Calculated properties

YFeCo2 (R-3m) was studied in r2SCAN, where its maximum on-site magnetic moment equals 2.84 μB, its saturation magnetisation μ_0M_s equals 0.95 T, its spin polarization ratio at the Fermi energy (absolute value) equals 57 % and its E(lowest non-FM order) − E(FM) equals 80 meV per magnetic atom.
Within PBE, orthorhombic PrNiO₃ (remark: 4f moments left out) is found to have a maximum on-site magnetic moment of 0.55 μB, a saturation magnetisation μ_0M_s of 0.14 T, a spin polarization ratio at the Fermi energy (absolute value) of 33 % and an E(lowest non-FM order) − E(FM) of 4 meV per magnetic atom.
Gd₂Mg₃Ru (No. 123) was studied in r2SCAN (remark: the magnetic order is undecided), where its maximum on-site magnetic moment equals 7.10 μB, its saturation magnetisation μ_0M_s equals 0.00 T, its spin polarization ratio at the Fermi energy (absolute value) equals 0.0 % and its E(lowest non-FM order) − E(FM) equals -1 meV per magnetic atom.
Within r²SCAN+rVV10, Cs₄FeS₂I₂ (No. 71) is found to have a maximum on-site magnetic moment of 3.00 μB, a saturation magnetisation μ_0M_s of 0.00 T and an E(lowest non-FM order) − E(FM) of -372 meV per magnetic atom.
Within PBE, Ni₈Ga (No. 139) is found to have a maximum on-site magnetic moment of 0.49 μB, a saturation magnetisation μ_0M_s of 0.39 T, a spin polarization ratio at the Fermi energy (absolute value) of 61 % and an E(lowest non-FM order) − E(FM) of 15 meV per magnetic atom.
Within r²SCAN+U, Sr₄Fe₂O₇ (No. 12) is found to have a maximum on-site magnetic moment of 3.71 μB, a saturation magnetisation μ_0M_s of 0.00 T and an E(lowest non-FM order) − E(FM) of -234.8 meV per magnetic atom.
Within r2SCAN, Li3MnPS (I212121) is found to have a maximum on-site magnetic moment of 4.01 μB, a saturation magnetisation μ_0M_s of 0.00 T and an E(lowest non-FM order) − E(FM) of -155 meV per magnetic atom.
Within PBE, Gd5H7S4 (R3m) is found to have a maximum on-site magnetic moment of 6.76 μB, a saturation magnetisation μ_0M_s of 0.00 T and an E(lowest non-FM order) − E(FM) of -4 meV per magnetic atom.
Within r²SCAN+U, MnFe2TcO6 (Pc) is found to have a maximum on-site magnetic moment of 4.09 μB, a saturation magnetisation μ_0M_s of 0.00 T and an E(lowest non-FM order) − E(FM) of -185 meV per magnetic atom.
Within PBE, TlFeSe₂ (No. 12) is found to have a maximum on-site magnetic moment of 2.71 μB, a saturation magnetisation μ_0M_s of 0.00 T and an E(lowest non-FM order) − E(FM) of -402 meV per magnetic atom. Experiment gives TlFeSe2 (C2/m) an ordered moment of 2.1 μB (for Fe, give or take 0.2).
MoCoGe (No. 216) was studied in r2SCAN, where its maximum on-site magnetic moment equals 0.54 μB, its saturation magnetisation μ_0M_s equals 0.26 T, its spin polarization ratio at the Fermi energy (absolute value) equals 95 % and its E(lowest non-FM order) − E(FM) equals 26 meV per magnetic atom.
Within r2SCAN, Mn₂SnSe₃S (No. 38) is found to have a maximum on-site magnetic moment of 4.33 μB, a saturation magnetisation μ_0M_s of 0.00 T and an E(lowest non-FM order) − E(FM) of -77.5 meV per magnetic atom.
Within r2SCAN, NaCuFe2O4 (P21) is found to have a maximum on-site magnetic moment of 3.49 μB, a saturation magnetisation μ_0M_s of 0.00 T and an E(lowest non-FM order) − E(FM) of -414 meV per magnetic atom.
NaBaCoC2 (P3m1) was studied in r2SCAN, where its maximum on-site magnetic moment equals 0.94 μB, its saturation magnetisation μ_0M_s equals 0.00 T, its spin polarization ratio at the Fermi energy (absolute value) equals 0.0 % and its E(lowest non-FM order) − E(FM) equals -37 meV per magnetic atom.
Within r2SCAN, Ti₃Fe₉Si₄ (No. 139) is found to have a maximum on-site magnetic moment of 2.92 μB, a saturation magnetisation μ_0M_s of 0.26 T, a spin polarization ratio at the Fermi energy (absolute value) of 100 % and an E(lowest non-FM order) − E(FM) of 7 meV per magnetic atom.
Within r²SCAN+U, Co4Cr16O39 (Pmm2) (remark: the magnetic order is undecided) is found to have a maximum on-site magnetic moment of 1.98 μB, a saturation magnetisation μ_0M_s of 0.58 T, a spin polarization ratio at the Fermi energy (absolute value) of 100 % and an E(lowest non-FM order) − E(FM) of -11 meV per magnetic atom.
Cs₃CoFeO₅ (No. 156) was studied in r²SCAN+rVV10, where its maximum on-site magnetic moment equals 3.21 μB, its saturation magnetisation μ_0M_s equals 0.00 T and its E(lowest non-FM order) − E(FM) equals -566.9 meV per magnetic atom.
Within r²SCAN+rVV10, NaMnF₄ (No. 14) (remark: the magnetic order is undecided) is found to have a maximum on-site magnetic moment of 3.23 μB, a saturation magnetisation μ_0M_s of 0.62 T and an E(lowest non-FM order) − E(FM) of 0.0 meV per magnetic atom. When NaMnF4 (P21/c) is measured, the ordered moment is 3.5 μB (for Mn, 4 K, neutron powder diffraction).
CsMoF₄ (No. 189) was studied in r2SCAN, where its maximum on-site magnetic moment equals 1.60 μB, its saturation magnetisation μ_0M_s equals 0.00 T and its E(lowest non-FM order) − E(FM) equals -54 meV per magnetic atom.
LiMnSn2S6 (C2/m) was studied in PBE, where its maximum on-site magnetic moment equals 2.21 μB, its saturation magnetisation μ_0M_s equals 0.00 T, its spin polarization ratio at the Fermi energy (absolute value) equals 0.0 % and its E(lowest non-FM order) − E(FM) equals -0.6 meV per magnetic atom.
Within r2SCAN, EuThF₆ (No. 187) is found to have a maximum on-site magnetic moment of 6.66 μB, a saturation magnetisation μ_0M_s of 0.74 T, a spin polarization ratio at the Fermi energy (absolute value) of 100 % and an E(lowest non-FM order) − E(FM) of 5 meV per magnetic atom.
AgZrCl7 (P-1) was studied in r²SCAN+rVV10, where its maximum on-site magnetic moment equals 0.37 μB, its saturation magnetisation μ_0M_s equals 0.00 T and its E(lowest non-FM order) − E(FM) equals -15 meV per magnetic atom.
Within r²SCAN+rVV10, LiTiF4 (I41md) is found to have a maximum on-site magnetic moment of 0.69 μB, a saturation magnetisation μ_0M_s of 0.18 T and an E(lowest non-FM order) − E(FM) of 4 meV per magnetic atom.
NbVO₄ (No. 30) was studied in r²SCAN+rVV10, where its maximum on-site magnetic moment equals 1.51 μB, its saturation magnetisation μ_0M_s equals 0.36 T and its E(lowest non-FM order) − E(FM) equals 2 meV per magnetic atom.